1. C14 YOs2, r2SCAN-optimized geometry: DFT-PBEsol product of bulk resistivity and electron mean free path for current along a, with constant mean free path 12.4 ×10⁻¹⁶ Ω m², resistivity–mean free path product for transport along c, constant-λ approximation 7.52 ×10⁻¹⁶ Ω m², resistivity times electron mean free path (same λ for all states, from the directional mean of the conductivity) 10.2 ×10⁻¹⁶ Ω m²
2. ThCr2Si2-type BaRh2As2 [I4/mmm], r2SCAN structure: DFT-r2SCAN product of bulk resistivity and electron mean free path for current along a, with constant mean free path 13.6 ×10⁻¹⁶ Ω m², resistivity–mean free path product for transport along c, constant-λ approximation 17.3 ×10⁻¹⁶ Ω m², resistivity times electron mean free path (same λ for all states, from the directional mean of the conductivity) 14.6 ×10⁻¹⁶ Ω m²
3. clean Cu(100) surface after uptake of 7.9 Br atoms/nm², reaction 1/2 Br2(g) → Br(surface), in-plane supercell area: 1.01 nm2: rev-vdW-DF2//r2SCAN+rVV10 (remark: r2SCAN+rVV10 missed its lab check) mean reaction energy between zero coverage and this coverage -1.83 eV, mean differential reaction energy over the coverage step from 3.9 per nm² to this coverage -1.64 eV
4. NH3* on Al/Ir-terminated IrAl(110): rev-vdW-DF2 (remark: this method missed its lab check) adsorption energy, with more negative values meaning stronger binding -0.94 eV
5. amorphous HfO2 with 6.7 OH per 100 Å² of surface, tetrakis(dimethylamido)hafnium adsorbed on a full inhibitor layer of 3-hexyne (bound by hexyne + H* → C6H11*; 2.5 per nm²), 1.19 nm² periodic slab model: r2SCAN+rVV10 (remark: one patch of a glass that a learned potential made) shortest distance from the molecule's Hf to an inhibitor's H 3.23 Å, height of the precursor's Hf relative to the undisturbed layer's topmost non-H atom 1.8 Å, Q_Bader(adsorbate) 0.02 e
6. polar orthorhombic ZrO2 (space group 29) with cation-site Mg at 3.12% and compensating O vacancies on 1.56% of the O sublattice, (001)-oriented film at +1% epitaxial strain, biaxial, one Zr31MgO63 special quasirandom structure, uniform switching through the t-phase: DFT (LDA) (remark: the same calculation in r2SCAN+rVV10 missed its lab check; real films switch at far lower fields) intrinsic coercive field for forward switching, from the steepest slope of the energy path 8.3 MV/cm, E_c (intrinsic, max. path slope, backward) 7.1 MV/cm
7. a-InGaZnO4 (low density, 5.53 g/cc), O atom (bonded to 2 In, 1 Ga and 1 Zn; 2.68 Å from the defect) at an O vacancy holding two H (charge +2; as one H on metal and a hydroxyl; the missing O was bonded to 2 In and 2 Zn; nearest metals In at 1.9 Å, In at 2.1 Å, Zn at 2.4 Å, Zn at 3.1 Å and Ga at 3.6 Å): LAK on r2SCAN geometries (remark: such values missed their lab check; a learned potential made the glass) ¹⁷O QCC (C_Q) -2.85 MHz
8. O-vacancy defect in a-In-Ga-Zn-O of metal composition In:Ga:Zn = 5:1:6 (atomic), E_F at the CBM, referenced to ½O2: HSE06 (relaxed in HSE06) (remark: a learned potential made the glass; not checked against measurements) standard deviation of the defect formation energy across sites (q = +2) 0.60 eV
9. rutile SnO2 [P42/mnm], interstitial O, charge +1, spin 1/2, about C1 symmetry, nucleus: O with 1 O at 1.31 Å and 2 Sn at 2.09 to 2.34 Å, part of the defect and with the most spin, mean of 2 alike: DFT-HSE06 (remark: the sign means little, as η is near 1) ¹⁷O C_Q -13.5 MHz, η_Q 0.91
10. gas-phase reaction SiF2Cl2 → SiF2Cl + Cl: ωB97M(2)//PBE0-D3(BJ) bond dissociation enthalpy, ΔH_298 480.6 kJ/mol
11. HNEtMe adsorbed on bare α-Al2O3(0001), coverage 0.73 per nm², intact: r2SCAN+rVV10 E_ad (negative values indicate attraction to the surface) -2.27 eV
12. rhodium silicide [P213, #198], suspended (111)-oriented film, 0.54 nm in thickness,, Rh-terminated upper face with the next Si layer 0.81 Å below the cut, dissimilar lower face, 8 atomic layers, I ∥ [10-1] at 300 K: PBEsol + non-self-consistent spin-orbit coupling on rescaled r2SCAN geometries (remark: not checked against measurements) ballistic conductance per unit width at E − E_F = -0.2 eV 1.86 G₀/nm, ballistic conductance per unit width at E − E_F = -0.1 eV 2.39 G₀/nm, ballistic conductance per unit width at E − E_F = +0.1 eV 2.24 G₀/nm, ballistic conductance per unit width at E − E_F = +0.2 eV 1.85 G₀/nm
13. cobalt [P63/mmc, #194], (0001) cleavage through a layer of substitutional Be on Co sites, beryllium sheet concentration 4.78/nm², equivalent to 1 in every 4 primitive planar cells, neutral supercell, split at an interlayer distance of 1.98 Å: r2SCAN+rVV10 on rescaled PBEsol geometries (remark: the same calculation in PBEsol missed its lab check) relaxed ΔW_sep per Be atom (bulk-to-surface E_seg, negative if embrittling) -0.15 eV, relaxed (W_sep − W_sep,pure)/W_sep,pure -2.3 %
14. CH3CH2CH2CH2 adsorbate on W(110): rev-vdW-DF2 q_Bader(ads) -0.51 e, adsorption-induced work function change at a coverage of one adsorbate per 1.14 nm² -0.77 eV, wavenumber of the stiffest harmonic adsorbate mode 3016 cm-1
15. CuPtAsS2 [Cmc21, #36], axes a < c < b: DFT-r2SCAN unit-cell parameter a 3.767 Å, unit-cell edge length b 15.825 Å, unit-cell edge length c 5.871 Å [experiment: a = 3.756, b = 15.876, c = 5.852 Å (diffraction, on the paper's own axes)]
16. polar orthorhombic HfO2 (space group 29) with cation-site Mg at 6.25% and compensating O vacancies on 3.12% of the O sublattice, (001)-oriented film, ε = +2% (biaxial), one Hf30Mg2O62 special quasirandom structure, monodomain, x1 along the long cell axis, x3 along P referenced to fluorite: r2SCAN+rVV10 (remark: not checked against measurements) out-of-plane d33,f of a substrate-clamped film -3.78 pm/V
17. the reaction Cu(hfac)2* → Cu(hfac)* + hfac* on Al-terminated θ-CuAl2(001) precovered with 2.7 C2H5 per nm², 1.83 nm² cell, hfac: hexafluoroacetylacetonate: RPBE//rev-vdW-DF2 (remark: the surface itself rearranges; DFT didn't follow the whole path; it binds differently on the clean surface) change in transition-state energy from the clean surface, with both energies relative to the gas 1.67 eV
18. wurtzite GaN alloyed with Sc at 8.33% of the cation sites, (0001) thin film, -3% epitaxial strain, one Ga44Sc4N48 SQS supercell, lowest unconstrained path found for ferroelectric switching of 48 f.u.: r2SCAN+rVV10 (remark: not checked against measurements) polarization reversal barrier 123.2 meV per formula unit
19. methylated amorphous SiO2 (a model of SiOCH), with 2.8 Si-CH3 and 1.4 OH per nm², reaction O-H* + Ir(acac)3 → O-Ir(acac)2* + Hacac (Ir(acac)3 = tris(acetylacetonato)iridium) at a full inhibitor layer of (dimethylamino)trimethylsilane (bound by SiMe3(NMe2) + H* → SiC3H9* + C2H7N; 0.7 per nm²), 1.45 nm² cell, gas at 10 Pa: transition-state theory on optB88-vdW//r2SCAN+rVV10 (remark: not checked against measurements; crowded by its periodic images; one patch of a glass that a learned potential made; the slab may have a lower form; with estimated vibrations) Arrhenius activation energy of the reaction from the adsorbed state at 250 °C 2.51 eV, lg(k/s⁻¹) for the reaction starting from the adsorbed state, 250 °C -13.6, log10 of the forward turnover frequency in s⁻¹ at 250 °C, neglecting the reverse reaction -15.8
20. beta-MoSi2 [P6222], interstitial F: DD-RSH-CAM (remark: a lower state may be missing; a charge may not be stable; a further charge may be stable; this method missed its lab check) most positive stable charge state 1 e, lowest stable charge state q -1 e
21. ordered InAs0.25P0.75 [P-43m, #215], boron interstitial defect, ordered alloy: r2SCAN+rVV10 (remark: may be far off, from a poor partition) Bader charge on B for defect charge state q = +3 0.34 e, Bader charge on B for defect charge state q = +1 -0.84 e, Bader charge on B for defect charge state q = 0 -0.29 e
22. gaseous Co(SiH3)Cp: ωB97M-V//ωB97X-D3(BJ) ground-state spin degeneracy 2S+1 4
23. the bcc Mo(110) / 7.1 F atoms per nm² / bcc W(110) junction, listed from the bottom up, strained by up to 0.3%, close-packed rows parallel: LAK + Landauer transport (remark: the same calculation in r2SCAN missed its lab check on sharp joins of pure metals; an idealized interface) resistance-area product 1.47 fΩ m², R̄ (incident from bottom Mo) 65.9 %, mean electron reflection probability for incidence from the upper W 45.7 %, Landauer conductance per unit area 0.3802 ×10¹⁵ S/m²
24. H-terminated Si(111) (one H per surface Si atom), band of the scissor of CH2 bonded to C and N (mixed with the antisymmetric deformation of CH3 bonded to C; 2 modes per cell) at the reacting site after the step Si-H* + Hf(NEtMe)4 → Si-Hf(NEtMe)3* + HNEtMe, slab model with a cell area of 1.2 nm²: rev-vdW-DF2 (remark: the product may have lower forms) harmonic vibrational frequency (intensity-weighted average) 1448 cm-1
25. pristine bixbyite-type In2O3(111), O atom (in C2H3O2; bonded to C, and to In of the surface; one of 2 alike) of reacted acetic acid (split into C2H3O2 (on In) and H (on O)), adsorption density 0.56 nm⁻²: HSE06 ΔSCF on r2SCAN+rVV10 geometries (remark: other products may be lower) O 1s XPS binding energy referred to the vacuum level of the surface before adsorption and calibrated to a single measured peak 537.01 eV, O 1s chemical shift referenced to the substrate's own O 1s line 2.11 eV
26. Zn in place of one Ru atom 2.1 Å below the Ru(0001) surface: RPBE on rescaled rev-vdW-DF2 geometries (remark: the same calculation in rev-vdW-DF2 missed its lab check on pure metals) energy to replace one ruthenium atom with zinc using the elemental solids as reservoirs 0.45 eV, ΔE_seg (this site minus the equivalent site at 4.2 Å depth) 0.01 eV
27. NbN [Fm-3m], in tension along [111], other stresses relaxed: DFT-r2SCAN (remark: in r2SCAN the structure is unstable, or nearly so, even before it's strained) bond distance r_Nb–N (bond with the largest elongation, ε_tensile = 27.5%) 2.326 Å, bond distance r_Nb–N (bond with the largest elongation, ε_tensile = 30%) 2.344 Å, bond distance r_Nb–N (bond with the largest elongation, ε_tensile = 32.5%) 2.363 Å, bond distance r_Nb–N (bond with the largest elongation, ε_tensile = 35%) 2.384 Å, bond distance r_Nb–N (bond with the largest elongation, ε_tensile = 37.5%) 2.406 Å, bond distance r_Nb–N (bond with the largest elongation, ε_tensile = 40%) 2.428 Å
28. Li-B co-doped wurtzite ZnO with 16.7% Li and 16.7% B on the cation sites, zero pressure, one Zn32Li8B8O48 SQS: DFT-r2SCAN (remark: the same calculation in r2SCAN+rVV10 missed its lab check) ε∞ (E ⊥ c) 3.60, ε_∞ parallel to c 3.70
29. gas-phase reaction InH2(NCO) → InH + HNCO: transition-state theory on CCSD(T)//PBE0-D3(BJ) (remark: not checked against measurements) log10 of the high-pressure-limit rate constant in s⁻¹ at 200 °C -8.5, log10 of the high-pressure-limit rate constant in s⁻¹ at 300 °C -4.6, log10 of the high-pressure-limit rate constant in s⁻¹ at 400 °C -1.9
30. La/Nb-codoped HfO2 in the antipolar Pbca phase, 3.12 cation% La and 3.12 cation% Nb, zero pressure, one Hf30LaNbO64 SQS: r2SCAN+rVV10 (remark: not checked against measurements) E − E_Pca2_1 -19.9 meV per formula unit
31. ruthenium aluminide [Pm-3m, #221], stretched along [221], otherwise unconstrained: DFT-r2SCAN (remark: run without spin, though a magnetic state lies lower at the highest stress; past the first instability in r2SCAN) effective elastic modulus of the slowest sound wave at tensile strain ε = 15% 26.8 GPa
32. substitutional F at the O site in a-InGaZnO with In:Ga:Zn = 1:3:6, charge -1, as a fluoride ion, with two electrons trapped near it, with F bonded to Zn at 1.92 Å, Zn at 2.03 Å: DFT-r2SCAN (remark: a learned potential made the glass; in a larger cell the conduction band may take its electrons; the ion has left its site, so it's more like an interstitial near a neutral vacancy) harmonic frequency of the defect's highest localized mode with the host clamped 399 cm-1, Bader charge of that F -0.79 e